When GeSi₂ (C2/m) (+1.5% uniaxial strain parallel to [100]) is calculated with DFT (PBE), the volume is 21.7 Å³/atom.

We ran DFT (LDA) on GeSi₇C₇Sn (P3m1) and found that its volume is 11.9 Å³/atom.

When RbYAl₈ (C2/m) (biaxially strained by +1% in the (010) plane) is calculated with DFT (LDA), the volume is 21.0 Å³/atom.

We ran SevenNet-0 (machine-learned potential) on Ba₂RuSnO₆ (Fm-3m) and found that its volume is 14.2 Å³/atom.

When orthorhombic ZnSb (Pbca) (+2% uniaxial strain parallel to [100]) is calculated with r2SCAN+rVV10, the volume is 24.3 Å³/atom. In experiments on unstrained ZnSb (Pbca), the volume is 24.41 Å³/atom (diffraction).

We ran DFT (PBEsol) on V (Im-3m) and found that its volume is 13.0 Å³/atom. Measurements on it find a volume of 13.88 Å³/atom (diffraction).

We ran DFT (PBE) on CsSnClI₂ (Pmmm) and found that its volume is 43.9 Å³/atom.

We ran PBE+U on NaMnVO₅ (Pmn2₁) and found that its volume is 13.1 Å³/atom.

We ran PET-OMat-S (machine-learned potential) on Co3Al2GeO8 (Imm2) (-2.25% uniaxial strain along [100]) and found that its volume is 10.1 Å³/atom.

We ran PET-OMat-S (machine-learned potential) on hcp Ta and found that its volume is 18.8 Å³/atom. When Ta (P-421m) is measured, the volume is 18.44 Å³/atom (295 K, diffraction).

We ran DFT (r2SCAN) on PbSi5Ge4C2 (Cm) (+0.5% biaxial strain in the (001) plane) and found that its volume is 18.8 Å³/atom.

When In₄N₃As (Amm2) (biaxially strained by +2% in the (010) plane) is calculated with PET-OMAD-S (machine-learned potential), the volume is 18.7 Å³/atom.

We ran DFT (PBEsol) on Ag2S (Pn-3m) and found that its volume is 25.3 Å³/atom. As measured, Ag2S (P21/c) has a volume of 17.97 Å³/atom (diffraction).

We ran PBE+U on Ni₃PF₁₂ (Im-3m) and found that its volume is 13.9 Å³/atom.

When Cd₂SSe (P4/nmm) is calculated with rVV10, the volume is 22.6 Å³/atom.

When AgGaOSe (Pm) is calculated with DFT (PBEsol), the volume is 18.3 Å³/atom.

We ran PET-MAD-S 1.6 (machine-learned potential) on Pb₃SiS₈ (R-3m) (biaxially strained by +1.6% in the (0001) plane) and found that its volume is 25.2 Å³/atom.

When AgCu2CrO4 (C2/c) is calculated with PBE+U, the volume is 12.9 Å³/atom.

We ran DFT (PBEsol) on AlBN2 (P3m1) (-4.5% biaxial strain in the (0001) plane) and found that its volume is 7.6 Å³/atom.

When Sr₂PbSnO₆ (I4/m) (under 6 GPa) is calculated with PET-OMAD-S (machine-learned potential), the volume is 13.4 Å³/atom.

We ran DFT (PBEsol) on BaSrRu₂O₆ (Amm2) and found that its volume is 12.5 Å³/atom.

When CdZnSeTe (Pm) is calculated with Stillinger-Weber (force field), the volume is 28.0 Å³/atom.

When HfZrO4 (Pc) (+2.25% biaxial strain in the (010) plane) is calculated with MACE-MPA-0 (machine-learned potential), the volume is 11.9 Å³/atom.

When InGaPSb (Pm) (-2.25% uniaxial strain parallel to [100]) is calculated with DFT (PBEsol), the volume is 26.6 Å³/atom.

We ran rev-vdW-DF2 on α-SnO (P4/nmm) and found that its volume is 17.9 Å³/atom. Experiment gives it a volume of 17.48 Å³/atom (diffraction).

We ran DFT (r2SCAN) on InGaNSb (Pmc2₁) (-1% uniaxial strain parallel to [001]) and found that its volume is 21.1 Å³/atom.

When Na2LiAg2F5 (Imm2) is calculated with DFT (PBEsol), the volume is 12.7 Å³/atom.

When Li₂Ga₂Se₃Te (R3m) is calculated with PBE+D3(BJ), the volume is 22.4 Å³/atom.

When GdAu₂ (P6/mmm) (under 3 GPa) is calculated with LDA+U, the volume is 19.9 Å³/atom.

We ran r2SCAN+rVV10 on NbSe2 (P63/mmc) (at 1 GPa) and found that its volume is 21.6 Å³/atom. Experimentally, NbSe2 (P63/mmc) at ambient pressure has a volume of 21.44 Å³/atom (diffraction).

When Ge3C (P3m1) is calculated with rev-vdW-DF2, the volume is 17.9 Å³/atom.

We ran DFT (PBEsol) on LaNbO4 (I41/a) (-3% biaxial strain in the (001) plane) and found that its volume is 13.4 Å³/atom. In experiments on unstrained LaNbO4 (C2/c), the volume is 13.85 Å³/atom (diffraction).